| Formula | Symmetry | Case | Functional | Cell volume per atom [A^3/atom] | expt. |
|---|---|---|---|---|---|
| Al$_{3}$NP$_{2}$ | Imm2 | 10 GPa | PBEsol | 15.2 | - |
| ordered CsPbI$_{2.5}$Br$_{0.5}$ | Amm2 | - | PBEsol | 45.4 | - |
| Sn$_{2}$Ir$_{2}$Cd | P$\bar{3}$m1 | - | r2SCAN+D3(BJ)-ATM | 19.2 | - |
| SnHgCd$_{2}$S$_{4}$ | Pmm2 | - | HSE06 | 27.6 | - |
| ScLi$_{2}$BS$_{4}$ | I$\bar{4}$ | - | r²SCAN | 19.1 | - |
| cesium zirconium bromide | P$\bar{3}$m1 | - | LDA | 31.3 | - |
| BeCdSe2 | Pmc21 | - | OFR2 | 22.1 | - |
| SeIBr | P1 | - | HSE06+D3(BJ) | 35.1 | - |
| Co$_{3}$MoTi$_{4}$ | P4/mmm | - | r2SCAN+rVV10 | 13.5 | - |
| SnSi6C | Pm | -1.5% biaxial strain in the (100) plane | HISS | 17.8 | - |
| LaKFr$_{2}$I$_{6}$ | Fm$\bar{3}$m | - | PET-MAD-S 1.6 (machine-learned potential) | 55.5 | - |
| ordered Sr$_{0.5}$Ca$_{0.5}$AuZn | P$\bar{3}$m1 | - | r2SCAN+D3(BJ)-ATM+SOC | 22.8 | - |
| In$_{5}$Mg$_{3}$Au$_{4}$ | P$\bar{4}$3m | - | OFR2 | 22.2 | - |
| Sn$_{2}$Sc$_{6}$O | Fm$\bar{3}$m | - | PBEsol | 19.3 | - |
| RuV | P4/mmm | - | HSE06 | 13.1 | volume = 13.54 Å³/atom (diffraction) |
| Cu$_{2}$CaS$_{2}$ | P$\bar{3}$m1 | - | PET-MAD-S 1.6 (machine-learned potential) | 17.2 | - |
| TaW3 | Immm | -2% biaxial strain in the (001) plane | r2SCAN+SOC | 16.0 | - |
| niobium monoxide | Pm$\bar{3}$m | +0.5% uniaxial strain parallel to [111] | HSE06 | 12.4 | unstrained NbO (Pm-3m): volume = 12.44 Å³/atom (diffraction) |
| ordered Ge$_{0.25}$Si$_{0.75}$ | Pmmn | -1.5% (001) biaxial strain | r²SCAN | 20.3 | - |
| Al$_{2}$Co$_{3}$Ti | P4/mmm | - | PBEsol | 11.8 | - |
| NiIr$_{4}$ | R$\bar{3}$m | -3% (0001) biaxial strain | BEEF-vdW | 13.4 | - |
| CuGdO$_{2}$ | P6$_{3}$/mmc | - | HSE06 | 16.1 | - |
| Pt$_{5}$W | P$\bar{6}$2m | 3 GPa | HSE12s | 14.9 | - |
| TlInCl4Br2 | P1 | - | rVV10 | 29.4 | - |
| copper nitride | Pm$\bar{3}$m | - | AM05 | 13.4 | volume = 13.87 Å³/atom (diffraction) |
| Ga$_{2}$BAs$_{3}$ | I$\bar{4}$m2 | +1.5% (001) biaxial strain | PBEsol+D3(BJ) | 19.5 | - |
| Ni$_{4}$YSi | Cmmm | - | PBEsol | 13.1 | - |
| GaAl2NP2 | Imm2 | at 4.5 GPa | PBEsol | 16.1 | - |
| CdPb$_{6}$Te$_{7}$ | I4/mmm | - | r2SCAN-L | 34.3 | - |
| potassium tribromide | P$\bar{1}$ | - | PET-OMAD-S (machine-learned potential) | 36.8 | - |
| ordered Mg$_{0.4}$Cd$_{0.6}$Te | I$\bar{4}$m2 | +2.4% uniaxial strain parallel to [100] | PET-OMat-S (machine-learned potential) | 35.9 | - |
| FeNi2Te4 | C2/m | at 7.5 GPa | N12 | 17.6 | - |